Calculated properties

Task: estimate the r²SCAN result for rhombohedral perovskite LaNiO3.
Answer: lattice constant a 5.461 Å and length of lattice vector c 13.09 Å
Measurements on LaNiO3 (R-3c) find a = 5.451, c = 13.138 Å (300 K, powder XRD).

Q: What does r²SCAN give for Hg substituting for Zn (site 5 of 6) in Zn6STe5 (Pm) (1 in 12)?
A: The lattice constant a is 7.380 Å, the b-axis length is 4.272 Å, the length of lattice vector c is 10.45 Å, the average nearest-neighbor distance at the 4-coordinate dopant site is 2.772 Å and the atomic volume change ΔΩ/Ω_0 is 1.907 %.

Task: estimate the r2SCAN+D3(BJ) result for a substitutional titanium impurity at the zirconium site (TiZr) in ZrBr2I2 (P-1) (1 in 6).
Answer: lattice constant a 6.988 Å, b-axis length 7.087 Å, length of lattice vector c 7.907 Å, average nearest-neighbor distance at the 2-coordinate dopant site 2.349 Å and atomic volume change ΔΩ/Ω_0 -1.290 %

Task: estimate the r²SCAN result for Rh2S3 (Pbcn).
Answer: lattice constant a 8.513 Å, b-axis length 6.005 Å, length of lattice vector c 6.163 Å, crystal density 6.367 g/cc, average nearest-neighbour interatomic distance 2.325 Å and smallest interatomic separation 2.311 Å
Experimentally, it has a = 8.462, b = 5.985, c = 6.138 Å (diffraction, on the paper's own axes) and a density of 6.4 g/cm³ (orthorhombic).